orthorhombic MoCrB2 (space group Amm2, no. 38)
functional: r2SCAN
magnetization M: 0.00 μB per atom

triclinic ZnNi2O4 (space group P1, no. 1)
functional: r2SCAN+U
m* of holes at 15° from the a-axis: 1.8 m0
effective hole mass at 15 degrees from the direction perpendicular to the a–c plane: 3.7 m0
hole effective mass at 4° from the c axis: 19 m0

orthorhombic ScIrSn2 (space group Cmcm, no. 63)
functional: r2SCAN
elastic modulus c44: 38.3 GPa
elastic modulus c55: 62.6 GPa
elastic modulus c66: 40.2 GPa

Dion–Jacobson RbPrNb2O7 (space group Imma, no. 74)
functional: r2SCAN
electron density-of-states effective mass: 1.5 m0
effective conduction band density of states (300 K): 4.6e+19 cm⁻³
ΔE to next CB: 0.03 eV
hole effective mass: 6.4 m0
hole DOS mass m_dh: 14 m0
hole effective density of states (Nv) at 300 K: 1.2e+21 cm⁻³

hexagonal CsAs (space group P-62m, no. 189)
functional: r2SCAN+rVV10
minimum As–As interatomic distance: 2.45 Å
nearest-neighbour bond length d(Cs–As): 3.51 Å

monoclinic Ba2V4Te3O18 (space group C2/c, no. 15)
functional: r2SCAN
conduction-band effective mass: 13.00 m0

monoclinic Cs3CeU2Te6 (space group C2/m, no. 12)
functional: r2SCAN+rVV10
local magnetic moment on Ce: 1.08 Bohr magnetons
local magnetic moment on U: 2.82 Bohr magnetons

hexagonal Hf3MnAl3Ge2 (space group P-62m, no. 189)
functional: r2SCAN
density of states at the Fermi energy including spin-orbit interaction: 0.40 per eV per atom

monoclinic CoTeSe2 (space group P21/m, no. 11)
functional: r2SCAN+rVV10
reflectivity for light of wavelength 450 nm: 46 %
reflectivity for light of wavelength 550 nm: 47 %
reflectivity for light of wavelength 633 nm: 48 %
reflectivity for light of wavelength 650 nm: 47 %

DyWC2 (space group Pnma)
functional: r2SCAN
remark: metallic, and in good metals electrons carry most of the heat
B/G: 1.77
compressional wave velocity: 5.70 km s⁻¹
transverse sound velocity: 3.24 km s⁻¹
Debye-averaged speed of sound: 3.60 km s⁻¹
characteristic Debye temperature Θ: 456 K
minimum phonon thermal conductivity: 1.2 W/m·K

rhombohedral Y8Sn3Te4Se (space group R-3m, no. 166)
functional: r2SCAN+rVV10
Sn-site V_zz: 0.96 ×10²¹ V/m²
electric field gradient asymmetry η at the tin nucleus: 0.69
Se-site V_zz: 2.04 ×10²¹ V/m²
electric field gradient asymmetry η at the selenium nucleus: 0.00

perovskite CaRhO3 (space group Pnma)
functional: r2SCAN
electronic density of states at the Fermi level N(E_F): 0.35 per eV per atom

monoclinic Ni8Si2Sb (space group C2/m, no. 12)
functional: r2SCAN
reflectivity for light of wavelength 450 nm: 47 %
reflectivity for light of wavelength 550 nm: 52 %
reflectivity for light of wavelength 633 nm: 54 %
reflectivity for light of wavelength 650 nm: 54 %

triclinic In2SiS3 (space group P-1, no. 2)
functional: r2SCAN+rVV10
conduction-band effective mass: 0.52 m0

orthorhombic Cs2VSe3 (space group Cmcm, no. 63)
functional: r2SCAN+rVV10
magnetization: 0.058 T

monoclinic K3Ba2RuO6 (space group C2/m, no. 12), 99Ru Mössbauer effect
functional: r2SCAN
δ(Ru) relative to metallic Ru: -0.09 mm/s
ruthenium nuclear quadrupole coupling e²Qq: 0.04 mm/s
Ru-site V_zz: 0.46 ×10²¹ V/m²
electric field gradient asymmetry η at the ruthenium nucleus: 0.96

monoclinic Tl3Ce2MnSe6 (space group C2/m, no. 12)
functional: HSE06
calculated band gap E_g: 0.00 eV

monoclinic C12H22Au2Cl6F4P2 (space group C2/m, no. 12)
functional: r2SCAN+rVV10
volume: 12.1 A^3/atom
expt.: volume = 12.70 Å³/atom (178 K, diffraction)

monoclinic AgGe5Te6 (space group C2/m, no. 12)
functional: r2SCAN+rVV10
unscreened Drude plasma frequency ħω_p: 3.70 eV
minimum unscreened plasma energy over polarizations: 3.37 eV
lowest plasmon energy ħω_pl: 5.84 eV
−Re(ε)/Im(ε) at a wavelength of 633 nm: 0.27
solar absorptivity of the opaque material: 30 %
VLT (10 nm film): 9 %

ScNbCoRu (space group P4mm)
functional: r2SCAN
average interband contribution to Im(ε) in the 800–2500 nm range: 19

rhombohedral K2MnU3O12 (space group R-3m, no. 166)
functional: r2SCAN+U
magnetization M: 0.00 μB per atom

trigonal CsDyMnBr6 (space group P312, no. 149)
functional: HSE06
remark: 4f moments left out
maximum magnitude of the atomic-sphere moment μ(Mn): 4.57 Bohr magnetons

orthorhombic V2O3F (space group Amm2, no. 38)
functional: r2SCAN+U
V 3d PDOS per atom integrated over occupied states: 3.0
V 3d-band center vs. VBM (occupied states): -3.08 eV
O 2p PDOS per atom integrated over occupied states: 4.9
O 2p-band center vs. VBM (occupied states): -4.27 eV
F 2p PDOS per atom integrated over occupied states: 5.6
F 2p-band center vs. VBM (occupied states): -6.13 eV

monoclinic Cs3LiU2S6 (space group C2/m, no. 12)
functional: HSE06
calculated band gap E_g: 2.34 eV